DFT results

According to PBEsol on HSE06 bands+SOC, tungstenite (tungsten(IV) sulfide) [P6_3/mmc, #194] (uniaxial [11-20] strain of +3%) has a mean mobility of electrons over crystal directions at room temperature of 370.0 cm² V⁻¹ s⁻¹, an electron mobility μ_e in the loading direction at room temperature of 512.0 cm² V⁻¹ s⁻¹, a μ_n (⊥ stress, avg., 300 K) of 299.0 cm² V⁻¹ s⁻¹, a hole mobility μ_h at room temperature (averaged over directions) of 1129 cm² V⁻¹ s⁻¹, a μ_p (∥ stress, 300 K) of 1619 cm² V⁻¹ s⁻¹ and a mean transverse hole mobility μ_h (⊥ loading axis, T = 300 K) of 884.6 cm² V⁻¹ s⁻¹. According to PBEsol, delafossite PdCoO2 [R-3m] (+2.4% shear strain between [11-20] and [1-100]) has a density of states within about 0.2 eV of the Fermi energy of 0.191 states/eV per atom, an average v_F of 4.460 10⁵ m/s, a polarization-averaged intraband plasma energy of 3.562 eV, a directionally averaged resistivity–mean free path product of 22.56 10⁻¹⁶ Ω m², an E_strained − E_unstrained of 1.595 meV/atom and a shear stress component of 2.207 GPa. Experiment gives unstrained PdCoO2 (R-3m) a plasma energy of 4.13 eV (in the basal plane, Drude-Lorentz fit to infrared conductivity). At the PBEsol level, orthorhombic CuNiRuTa [Pmmm, #47] (-0.8% biaxial strain parallel to (001)) shows an atomic volume of 12.9 A^3/atom. At the PET-OMat-S (machine-learned potential) level, InB3P2Sb2 [P-4m2] (remark: without LO-TO splitting) shows a highest optical phonon frequency at Γ of 619 cm^-1. At the PBEsol level, monoclinic Ga2InN5Sc2 [C2/m, #12] (remark: doubtful) shows a hole effective mass (harmonic mean over directions) of 0.512 m_0. According to r2SCAN, AuCd-type NbPt (uniaxial [001] strain of +1.6%) has a wavenumber of the lowest-lying optical phonon at the Brillouin zone centre (negative if imaginary) of 85.99 cm^-1. At the HSE06 level, tetragonal BaBrKSe [P4/mmm, #123] (with the lattice vectors of KBaSeCl) shows a calculated bandgap of 3.19 eV. According to PBEsol, La2PdCuGe2 [P-6m2] (+0.8% uniaxial strain along [1-100]) (remark: without LO-TO splitting) has a highest optical phonon frequency at Γ of 231 cm^-1. At the r2SCAN level, monoclinic yttrium orthoniobate (YNbO4) [P2_1/c, #14] (remark: doubtful) shows an electron effective mass of 0.71 m_0. According to HSE06+D3, AuS [C2/m] (-0.75% biaxial strain in the (100) plane) has a calculated bandgap of 1.33 eV. At the PBEsol level, rhombohedral C2HfMoW [R3m, #160] shows a wavenumber of the lowest-lying optical phonon at the Brillouin zone centre (negative if imaginary) of 97.51 cm^-1. At the r2SCAN level, orthorhombic Cd3Se2SnTe2 [Fmm2, #42] shows an atomic volume of 27.0 A^3/atom.